barium disulfide (Immm) was studied in PBEsol+D3(BJ), where its cell volume per atom equals 28.1 Å^3/atom. Experimentally, BaS2 (C2/c) has a volume of 29.04 Å³/atom (diffraction).
Cu3Au-type TiIr3 (+1% (001) biaxial strain) was studied in PBEsol, where its cell volume per atom equals 14.2 Å^3/atom. Measurements on unstrained TiIr3 (Pm-3m) find a volume of 14.36 Å³/atom (diffraction).
Ga3BP3Sb (Amm2) was studied in PBEsol, where its cell volume per atom equals 19.6 Å^3/atom.
Within AM05, KNaZrCl6 (I-4) is found to have a cell volume per atom of 29.6 Å^3/atom.
Within MACE-MPA-0 (machine-learned potential), B2PSb (R3m) is found to have a cell volume per atom of 15.2 Å^3/atom.
Within PBEsol, Ca2Mn4N2AsP (Amm2) (remark: not the ground state) is found to have a cell volume per atom of 12.8 Å^3/atom.
full-Heusler ScPd2Sn (ε_[001] = +2%, uniaxial) was studied in PBEsol, where its cell volume per atom equals 17.1 Å^3/atom. When unstrained ScPd2Sn (Fm-3m) is measured, the volume is 17.19 Å³/atom (diffraction).
Pb3SnO (Pm-3m) was studied in r2SCAN, where its cell volume per atom equals 25.6 Å^3/atom.
MgZrRuRh (P4mm) was studied in r2SCAN, where its cell volume per atom equals 16.2 Å^3/atom.
Within SevenNet-l3i5 (machine-learned potential), CoGaAl2 (Cmcm) is found to have a cell volume per atom of 14.4 Å^3/atom.
Within LDA, Ca2CdWO6 (I4/m) (external pressure of 6 GPa) is found to have a cell volume per atom of 12.0 Å^3/atom.
MgRhCu2 (P4/mmm) was studied in PBEsol, where its cell volume per atom equals 13.1 Å^3/atom.
Within r2SCAN, Co5Pt (Cmmm) is found to have a cell volume per atom of 11.7 Å^3/atom.
Within HISS, Ba6Cu2AuBi3 (Immm) is found to have a cell volume per atom of 36.5 Å^3/atom.
LaSb2O4Br (P4/mmm) was studied in r²SCAN+D3(BJ), where its cell volume per atom equals 17.1 Å^3/atom.
Within PET-OMat-S (machine-learned potential), Co2Ir2Ni (Cm) is found to have a cell volume per atom of 12.3 Å^3/atom.
Within LDA, zincblende magnesium telluride (ε_[001] = -2.4%, uniaxial) is found to have a cell volume per atom of 32.1 Å^3/atom. When unstrained MgTe (P63mc) is measured, the volume is 32.42 Å³/atom (diffraction).
Pt5Cu (P-62m) was studied in SCAN+rVV10, where its cell volume per atom equals 14.3 Å^3/atom.
CdZnS2 (I-42d) was studied in r²SCAN+D3(BJ), where its cell volume per atom equals 21.9 Å^3/atom.
MgCd2Hg2Se5 (I-4m2) was studied in HSE06, where its cell volume per atom equals 28.6 Å^3/atom.
Within PBEsol, MgZn3SSe3 (P3m1) is found to have a cell volume per atom of 22.4 Å^3/atom.
Within PET-OMAD-S (machine-learned potential), Pd2SSe (P-4m2) is found to have a cell volume per atom of 19.8 Å^3/atom.
GeSnS3Te (P3m1) (-1.5% (0001) biaxial strain) was studied in rVV10, where its cell volume per atom equals 23.8 Å^3/atom.
Mg3CdO4 (Pmm2) was studied in MACE-MPA-0 (machine-learned potential), where its cell volume per atom equals 12.6 Å^3/atom.